Calculated properties

- Ta2HfC3 [Immm, orthorhombic]: r²SCAN V/N 11.5 Å3/atom
- RuO2 [Pa-3, cubic]: PBE V/N 9.7 Å3/atom; vs measured: RuO2 (P42/mnm): volume = 10.46 Å³/atom (diffraction)
- In2BAs3 [P3m1, trigonal], +0.5% axial strain in the [0001] direction: PBEsol V/N 23.2 Å3/atom
- 2H-MnBaO3 [P63/mmc, hexagonal]: MACE-MPA-0 (machine-learned potential) V/N 14.4 Å3/atom; vs measured: volume = 13.54 Å³/atom (diffraction)
- MoWSSe3 [P3m1, trigonal], biaxially strained by -1.5% in the (0001) plane: GFN1-xTB (tight binding) V/N 18.3 Å3/atom
- Ga3In2N5 [R3m, rhombohedral], biaxially strained by -2.4% in the (0001) plane: SevenNet-0+D3(BJ) (machine-learned potential) V/N 12.7 Å3/atom
- TaAlLa2O7 [Cmmm, orthorhombic]: SevenNet-0+D3(BJ) (machine-learned potential) V/N 14.1 Å3/atom
- orthorhombic SnZnN2 [Pna21, orthorhombic]: LDA V/N 13.1 Å3/atom
- V3O4 [Fd-3m], +2.4% biaxial strain in the (001) plane: PBEsol V/N 10.6 Å3/atom
- BaZnOS [Cmcm]: PBEsol V/N 19.0 Å3/atom; vs measured: volume = 19.47 Å³/atom (240 K, diffraction)
- B2 AlNi [Pm-3m, cubic]: EAM (force field) V/N 13.3 Å3/atom; vs measured: volume = 11.96 Å³/atom (diffraction)
- Hg2Zn5SeTe6 [Imm2, orthorhombic]: PBE V/N 30.4 Å3/atom